First-principles data

At the HISS level, ordered In₀.₃₇₅Ga₀.₆₂₅Se₀.₆₂₅S₀.₃₇₅ (P3m1, #156) shows a computed bandgap of 2.03 eV.
At the DFT-LDA level, Pb₃Mg₃Se₅Te (P3m1, #156) shows a computed bandgap of 1.08 eV.
According to HISS, TiGeO₄ (P-42₁m, #113) has a computed bandgap of 4.17 eV.
At the DD-r²SCANH level, Rb₂AgInCl₆ double perovskite shows a computed bandgap of 3.93 eV.
According to HSE06 hybrid DFT, Nb₅Co (P4/mmm, #123) has a computed bandgap of 0.00 eV.
At the r2SCAN meta-GGA level, TaRhSn (F-43m) shows a computed bandgap of 1.21 eV.
According to DFT (PBEsol), ordered CaAuAs₀.₅P₀.₅ (P3m1, #156) (+3.6% shear strain between [0001] and [11-20]) has a computed bandgap of 0.00 eV.
According to DFT-LDA, ScAsSe₃ (P2₁/m, #11) has a computed bandgap of 0.73 eV.
According to HSE06 hybrid DFT, LaPdAuZn (R3m, #160) (on the lattice of LaPdCuZn) has a computed bandgap of 0.00 eV.
According to r²SCAN+D4, wurtz-stannite Ag₂CdSiS₄ (-0.8% biaxial strain in the (010) plane) has a computed bandgap of 1.56 eV. Experiment gives unstrained Ag2CdSiS4 (Pmn21) a band gap of 2.56 eV (powder, diffuse reflectance).
At the HSE06 hybrid DFT level, Y₂Pd₂PBiO₂ (P4mm, #99) shows a computed bandgap of 0.00 eV.
At the HSE06 hybrid DFT level, CaO₂ (Immm, #71) (at 5 GPa) shows a computed bandgap of 4.12 eV.